First-principles data

S6Sn2Ti, Sn-site Sb (SbSn) in a sheet, substituted fraction x = 1/6 by HSE06 => calculated maximum bandgap in the neighbourhood of the Fermi energy 0.540 eV, calculated energy separation between the highest filled and lowest empty states 0.362 eV, total spin moment per cell 1 μ_B, highest spin magnetic moment among all atomic sites 0.175 μ_B
Ge2S3Se, S-site Cl (ClS) (site 2 of 3) in a sheet, substituted fraction x = 1/18 by PBE => calculated maximum bandgap in the neighbourhood of the Fermi energy 0.220 eV, calculated energy separation between the highest filled and lowest empty states 0.000 eV
Cd5HgTe6 (space group P3m1) by optB88-vdW => calculated maximum bandgap in the neighbourhood of the Fermi energy 0.309 eV, calculated energy separation between the highest filled and lowest empty states 0.309 eV
beta-ClIn by PBE => calculated maximum bandgap in the neighbourhood of the Fermi energy 1.471 eV, calculated energy separation between the highest filled and lowest empty states 1.471 eV
GeSi3O8 (space group C2) by PBE0@PBE => calculated maximum bandgap in the neighbourhood of the Fermi energy 7.607 eV, calculated energy separation between the highest filled and lowest empty states 7.607 eV
A-type La2O3, at a (0001) biaxial strain of +1.5% by PBE+D3(BJ) => calculated maximum bandgap in the neighbourhood of the Fermi energy 3.734 eV, calculated energy separation between the highest filled and lowest empty states 3.734 eV; vs lab value: unstrained La2O3 (P-3m1): band gap 5.5 eV
SrTiO3 (space group Pm) by r2SCAN => calculated maximum bandgap in the neighbourhood of the Fermi energy 2.269 eV, calculated energy separation between the highest filled and lowest empty states 2.269 eV; vs lab value: SrTiO3 (Pm-3m): band gap 3.2 eV (powder, photoelectrochemical photocurrent spectrum)
InGa2P2As (space group P3m1), N substituting for P (next to 4 Ga), 1 in 8 by HSE06 => calculated maximum bandgap in the neighbourhood of the Fermi energy 0.502 eV, calculated energy separation between the highest filled and lowest empty states 0.502 eV
HgMgSe4Zn2 (space group Pmm2) by LDA => calculated maximum bandgap in the neighbourhood of the Fermi energy 0.458 eV, calculated energy separation between the highest filled and lowest empty states 0.458 eV
AlN, neutral Al vacancy (VAl), 48-atom supercell by HSE06@PBE => calculated maximum bandgap in the neighbourhood of the Fermi energy 3.306 eV, calculated energy separation between the highest filled and lowest empty states 1.345 eV, total spin moment per cell 3 μ_B, highest spin magnetic moment among all atomic sites 0.223 μ_B; vs lab value: undoped AlN (adamantine, P63mc): band gap 6.2 eV (300 K)
CdCr2Se4 (space group I4_1/amd) by B3LYP => calculated maximum bandgap in the neighbourhood of the Fermi energy 1.625 eV, calculated energy separation between the highest filled and lowest empty states 1.625 eV, highest spin magnetic moment among all atomic sites 3.066 μ_B; vs lab value: CdCr2Se4 (Fd-3m): band gap 1.16 eV (20 K)
Al2CO (space group P-6m2), C-site P (PC), substituted fraction x = 1/8 by PBE0 (remark: doubtful) => calculated maximum bandgap in the neighbourhood of the Fermi energy 1.354 eV
rocksalt AgBr (space group Fm-3m) by LDA => calculated maximum bandgap in the neighbourhood of the Fermi energy 0.601 eV, calculated energy separation between the highest filled and lowest empty states 0.601 eV; vs lab value: band gap 2.5 eV (powder, UV-vis diffuse reflectance)
I3P (space group R-3) by HSE06@PBE => calculated maximum bandgap in the neighbourhood of the Fermi energy 2.811 eV, calculated energy separation between the highest filled and lowest empty states 2.811 eV
monoclinic AlGaO3 (space group C2/m) by PBE0@PBE => calculated maximum bandgap in the neighbourhood of the Fermi energy 5.912 eV, calculated energy separation between the highest filled and lowest empty states 5.912 eV; vs lab value: AlGaO3 (alloy, R-3c): band gap 6.45 eV (film, XPS energy-loss onset)
BiSbSnTe4 (space group R3m), neutral Bi-on-Sb antisite defect (BiSb), 28-atom supercell by LDA => calculated maximum bandgap in the neighbourhood of the Fermi energy 0.262 eV, calculated energy separation between the highest filled and lowest empty states 0.262 eV
Cd3S2Se (space group P3m1), Cd-site Al (AlCd) (site 5 of 6), substituted fraction x = 1/18 by LDA => calculated maximum bandgap in the neighbourhood of the Fermi energy 0.578 eV, calculated energy separation between the highest filled and lowest empty states 0.000 eV
HfO8Ti3 (space group P2/m) by PBE => calculated maximum bandgap in the neighbourhood of the Fermi energy 1.892 eV, calculated energy separation between the highest filled and lowest empty states 1.892 eV
CdMg2O3 (space group I-4m2) by HSE06@PBE => calculated maximum bandgap in the neighbourhood of the Fermi energy 2.874 eV, calculated energy separation between the highest filled and lowest empty states 2.874 eV
O6Si2Sn (space group C2), neutral Sn vacancy (VSn), 36-atom supercell by r2SCANh (remark: doubtful) => calculated maximum bandgap in the neighbourhood of the Fermi energy 2.826 eV
InN2Sc (space group P3m1), neutral Sc-on-In antisite defect (ScIn) (site 1 of 3), 36-atom supercell by r2SCAN => calculated maximum bandgap in the neighbourhood of the Fermi energy 1.599 eV, calculated energy separation between the highest filled and lowest empty states 1.599 eV
diamond (C) by PBE0@PBE => calculated maximum bandgap in the neighbourhood of the Fermi energy 5.894 eV, calculated energy separation between the highest filled and lowest empty states 5.894 eV; vs lab value: band gap 5.47 eV (diamond, undoped)
Cd4ZnSe5 (space group I-4m2) by LDA => calculated maximum bandgap in the neighbourhood of the Fermi energy 0.456 eV, calculated energy separation between the highest filled and lowest empty states 0.456 eV
GaN5Sc4 (space group R-3m), Ga-site Ge (GeGa), substituted fraction x = 1/4 by r2SCAN => calculated maximum bandgap in the neighbourhood of the Fermi energy 0.688 eV, calculated energy separation between the highest filled and lowest empty states 0.000 eV
B1 BrLi by rSCAN => calculated maximum bandgap in the neighbourhood of the Fermi energy 5.793 eV, calculated energy separation between the highest filled and lowest empty states 5.793 eV; vs lab value: optical gap 7.2 eV (lowest absorption peak)
Cs2MnS2 (space group Ibam) by LDA => calculated maximum bandgap in the neighbourhood of the Fermi energy 1.114 eV, calculated energy separation between the highest filled and lowest empty states 1.114 eV
anti-CdCl2-type Cs2O, O-site F (FO), 8.33% F-doped, under +2% (0001) epitaxial strain by HSE06 (remark: doubtful: the k-mesh, or the interpolation on it, may be too coarse) => calculated maximum bandgap in the neighbourhood of the Fermi energy 1.038 eV, total spin moment per cell 1 μ_B; vs lab value: undoped Cs2O (R-3m): band gap 2.0 eV (approximate)
C2PbSi (space group P-4m2) by HSE06@PBE => calculated maximum bandgap in the neighbourhood of the Fermi energy 1.725 eV, calculated energy separation between the highest filled and lowest empty states 1.725 eV
chalcopyrite MgN2Si, neutral Si-on-N antisite defect (SiN), 32-atom supercell by PBE0 (remark: doubtful) => calculated maximum bandgap in the neighbourhood of the Fermi energy 1.570 eV; vs lab value: undoped MgN2Si (Pna21): band gap 5.6 eV (X-ray emission and absorption)
Ga4AlP2As3 (space group Cm), Ge substituting for As (site 2 of 3), 1 in 9 by LDA => calculated maximum bandgap in the neighbourhood of the Fermi energy 0.580 eV, calculated energy separation between the highest filled and lowest empty states 0.000 eV
BN (space group P-6m2), neutral B vacancy (VB) (site 1 of 2), 48-atom supercell by rev-vdW-DF2 => calculated maximum bandgap in the neighbourhood of the Fermi energy 2.888 eV, calculated energy separation between the highest filled and lowest empty states 0.000 eV; vs lab value: undoped BN (P-6m2): optical gap 6.04 eV (deep-UV cryogenic micro-photoluminescence of the exciton)
Li2TaNbO6 (space group R3), neutral Nb-on-Ta antisite, 40-atom cell by HSE06@PBE => calculated maximum bandgap in the neighbourhood of the Fermi energy 5.484 eV, calculated energy separation between the highest filled and lowest empty states 5.484 eV